[DFT (PBEsol)] W2VCr2N5 [R3m] (remark: doubtful): density of states within about 0.2 eV of the Fermi energy = 0.505 states/eV per atom, spin polarisation in the vicinity of the Fermi level = -3.47 %, largest local magnetic moment (spin contribution) = 2.535 Bohr magnetons
[HSE06 hybrid DFT] Mg7CuO8 [P4/mmm]: magnetization M = 0.06 Bohr magnetons per atom
[PET-OMat-S (machine-learned potential)] Pd6CoPtNi4 [Amm2]: lowest optical phonon frequency at Γ (imaginary shown as negative) = 34.92 1/cm
[r2SCAN meta-GGA] Cu4BeZnGe2Se6Te2 [Pm], -1.6% biaxial strain in the (001) plane: atomic volume = 21.9 A^3/atom
[DFT (PBEsol)] KTlCl2 [R-3m]: incompressibility = 21 GPa
[PET-OMat-S (machine-learned potential)] LaFeGa5 [P4/mmm] (remark: not the ground state): Voigt–Reuss–Hill shear modulus = 50.04 GPa, VRH-averaged elastic modulus E = 122.2 GPa, c11 = 142.9 GPa, c12 = 23.96 GPa, c13 = 48.36 GPa, c33 = 130.3 GPa
[MACE-MPA-0 (machine-learned potential)] TiRu2Ni [P4/mmm]: Voigt–Reuss–Hill shear modulus = 75.14 GPa, VRH-averaged elastic modulus E = 200.2 GPa, c11 = 301.0 GPa, c12 = 169.9 GPa, c13 = 180.3 GPa, c33 = 194.6 GPa
[PET-OMat-S (machine-learned potential)] MoPtCo6 [P4/mmm]: c44 = 155.0 GPa, Voigt-Reuss-Hill Poisson ratio ν_VRH = 0.230, longitudinal sound speed in the polycrystalline material = 5.207 km/s, polycrystalline transverse sound velocity = 3.083 km/s, Debye temperature (elastic) = 446.8 K
[MS-B86bl] 3R-tantalum diselenide, 8 GPa: density of states within about 0.2 eV of the Fermi energy = 0.727 states/eV per atom, average Fermi velocity = 3.144 10⁵ m/s
[r2SCAN meta-GGA] CrTa4NbGe6 [P2/m]: magnetization M = 0.24 Bohr magnetons per atom
[vdW-DF-cx] BaCaZn2 [R3m]: enthalpy of formation = -0.11 eV per atom
[HSE06 hybrid DFT] cadmium silicon phosphide [P-4m2]: photon energy at which the absorption coefficient reaches 10 μm⁻¹ = 2.950 eV, optical reflectivity at a wavelength of 589 nm = 26.88 %, refractive index n (λ = 589 nm) = 3.140, extinction coefficient κ (λ = 589 nm) = 0.197, refractive index n (λ = 193 nm) = 2.310, extinction coefficient κ (λ = 193 nm) = 2.785 [experiment: CdSiP2 (I-42d): refractive index 3.379 (at 632.8 nm, along c, 300 K)]
[PBEsol+DMFT] Ir2CoAl3 [P4/mmm]: highest long-lived on-site d-electron moment in the paramagnetic (PM) phase = 0.246 Bohr magnetons, largest equal-time local magnetic moment of any d shell = 1.354 Bohr magnetons, mass enhancement m*/m = 1.439
[r2SCAN meta-GGA] CsGaSe3 [Cc]: atomic volume = 34.2 A^3/atom [experiment: CsGaSe3 (P21/c): volume 32.34 Å³/atom (diffraction)]
[PET-OMat-S (machine-learned potential)] Ta2RuN3 [P-6]: enthalpy of formation = -0.41 eV per atom
[r2SCAN meta-GGA] CdSiN2 [R-3m]: density of states within about 0.2 eV of the Fermi energy = 0.165 states/eV per atom, average Fermi velocity = 2.221 10⁵ m/s
[DFT-LDA] CrPt2Zn [P4/mmm]: density of states within about 0.4 eV of the Fermi energy = 0.723 states/eV per atom, largest local magnetic moment (spin contribution) = 2.284 Bohr magnetons
[PET-OMat-S (machine-learned potential)] HfCoAl5 [P4/mmm]: incompressibility = 112 GPa
[PET-OMAD-S (machine-learned potential)] Al5SeS4 [Immm]: atomic volume = 17.2 A^3/atom
[SCAN] NaSrHfNbO6 [F-43m]: enthalpy of formation = -3.27 eV per atom
[rev-vdW-DF2] silver tricyanomethanide [Ima2]: atomic volume = 15.3 A^3/atom
[PET-OMat-S+D3(BJ) (machine-learned potential)] ordered Cs0.5K0.5PbAs [P3m1]: atomic volume = 34.9 A^3/atom
[r2SCAN meta-GGA] Rb2CdGeTe4 [I-42m], same cell size and shape as Cs2CdGeTe4: m_h* (harmonic average over directions) = 0.830 m_0
[r²SCAN0] BaHfAs2O8 [C2/m]: calculated lowest direct bandgap = 7.278 eV